Calculated properties

chalcopyrite ZnSiAs2 [I-42d], +3.6% uniaxial strain parallel to [001] / B3LYP / computed energy band gap: 2.14 eV [experiment: unstrained ZnSiAs2 (I-42d): band gap = 1.75 eV]
montroydite (HgO), biaxial ε_∥ = -0.8%, (010) plane / rev-vdW-DF2 / m_h* (harmonic average over directions): 1.247 m_e / total energy per atom referenced to zero strain: 0.867 meV/atom / average in-plane normal stress (+ tensile, − compressive): -0.895 GPa
monoclinic W4CoAl3 [Cm] / PET-OMat-S (machine-learned potential) / incompressibility: 195 GPa
rhombohedral GeSnO3 [R3m] / DFT-LDA / V/N: 13.1 Å³ per atom
Sr2Ag2PSb [P-6m2], at 0.5 GPa / N12 / computed energy band gap: 0.00 eV
rhombohedral Zr4N3 [R3m], +1.6% biaxial strain in (0001), no Poisson relaxation / DFT-LDA / computed energy band gap: 0.00 eV
monoclinic Sr3Ca3HfO8 [C2/m], +1% uniaxial strain parallel to [001] / GGA-PBEsol / total energy per atom referenced to zero strain: 0.642 meV/atom / uniaxial stress σ (positive in tension): 1.480 GPa
layered perovskite Sr2Nb2O7 [Cmc21], -2% uniaxial strain parallel to [100] / GGA-PBEsol / V/N: 13.7 Å³ per atom [experiment: unstrained Sr2Nb2O7 (Cmc21): volume = 13.58 Å³/atom (diffraction)]